Simulation summary

[PBEsol] ordered Hf0.25Zr0.75Se2 in P-43m: m_e* = 0.22 mₑ
[r2SCAN] KTaO3 in R3m: volume = 12.7 Å³ per atom [measured: KTaO3 (Pm-3m): volume = 12.69 Å³/atom (298 K, diffraction)]
[PBE] CsCl-type ZnAg: volume = 16.1 Å³ per atom [measured: volume = 15.72 Å³/atom (diffraction)]
[PBE] intermetallic ZrWGa6 in C2/m: mean density of states in a window of roughly ±0.2 eV centred on E_F = 0.350 states/eV per atom
[PBEsol] intermetallic Mn2FeCo in P4/mmm, +2% axial strain along [001] at fixed cross-section: net magnetization = 1.75 μB per atom
[PBE+D4] ordered Mg0.25Zn0.75O in P-43m: calculated lowest direct bandgap = 1.241 eV [measured: Mg0.25Zn0.75O (alloy, P63mc): band gap = 3.83 eV (film, optical absorption)]
[r2SCAN] SrGa2 (strontium digallide) in P6/mmm: B_0 = 48 GPa
[LDA] TiCo6Ge3Si3 in P3m1 (remark: doubtful: it includes the strain energy of another functional's geometry): E_f = -0.51 eV per atom
[LDA] titanium nickel silicide TiNiSi2 in P4/mmm, +3% biaxial strain in (001), no Poisson relaxation: min. optical phonon freq. at Γ (imag. as negative) = 67.38 cm^-1
[MACE-MPA-0+D3(BJ) (machine-learned potential)] TiSnS4 in P-3m1, +2.4% biaxial strain in the (0001) plane: min. optical phonon freq. at Γ (imag. as negative) = 29.96 cm^-1
[r2SCAN] calcium tin hafnium oxide CaSnHf2O6 in Amm2: ρ_calc = 7.511 g cm⁻³, nearest-neighbor distance averaged over all atoms = 2.099 Å, lattice parameter along the a axis = 4.040 Å, length of lattice vector b = 8.033 Å, c = 8.334 Å, ⟨d_NN⟩ (Sn site, 6-fold coordination) = 2.583 Å
[HSE06@PBE] TeSe11 in C2, +2.4% biaxial strain in the (001) plane: calculated band-gap energy = 1.08 eV
[PET-MAD-S 1.6 (machine-learned potential)] TiAl (titanium monoaluminide) in P4/nmm, uniaxial strain ∥ [110]: +1% (remark: doubtful: it relaxed to a cell whose proportions differ from the given one's by over 8%): volume = 16.5 Å³ per atom
[r2SCAN+rVV10] PbSnO3 (lead metastannate) in Pm-3m, with the lattice vectors of PbTiO3: m_e* = 0.29 mₑ
[r2SCAN] ordered Ge0.125Si0.875 in Pm, uniaxial strain ∥ [001]: +1.2% (remark: without LO-TO splitting): highest-frequency Γ mode without LO–TO splitting = 504 cm^-1
[RPBE] intermetallic NiZnSn8 in C222, ε_biax = +1.5% in the (100) plane: mean density of states in a window of roughly ±0.2 eV centred on E_F = 0.490 states/eV per atom
[rev-vdW-DF2] GaB3N2As2 in R3m: E_f = -0.13 eV per atom
[optB88-vdW] strontium iridium nickel oxide Sr2IrNiO6 in I4/m, external pressure of 16 GPa: electronic density of states at the Fermi level N(E_F) = 0.593 states/eV per atom, spin polarization near the Fermi level = 4.52 %, maximum spin magnetic moment on a single atom = 1.235 Bohr magnetons
[r2SCAN+D3(BJ)] tantalum titanium rhenium sulfide TaTi2ReS8 in P2/m: volume = 19.0 Å³ per atom
[PBEsol] Ta4VCN4 in Cm, uniaxial strain ∥ [001]: +3%: mean density of states in a window of roughly ±0.2 eV centred on E_F = 0.386 states/eV per atom
[PBEsol] intermetallic Mo6Cu7 in R-3m, ε_biax = +2% in the (0001) plane: mean density of states in a window of roughly ±0.4 eV centred on E_F = 0.828 states/eV per atom, E(ε) − E(0) = 12.29 meV atom⁻¹, average in-plane normal stress (+ tensile, − compressive) = 7.595 GPa
[SevenNet-0 (machine-learned potential)] MnS (manganous sulfide) in R-3m, ε_biax = -0.8% in the (0001) plane: volume = 16.7 Å³ per atom [measured: unstrained MnS (F-43m): volume = 21.95 Å³/atom (diffraction)]
[HSE06] VBr3 (vanadium tribromide), isolated sheet, both in-plane lattice constants changed by +0.5%: conduction band minimum below the vacuum level = 4.94 eV
[PBEsol] intermetallic IrCoAl4 in P4/mmm (remark: without LO-TO splitting): highest-frequency Γ mode without LO–TO splitting = 419 cm^-1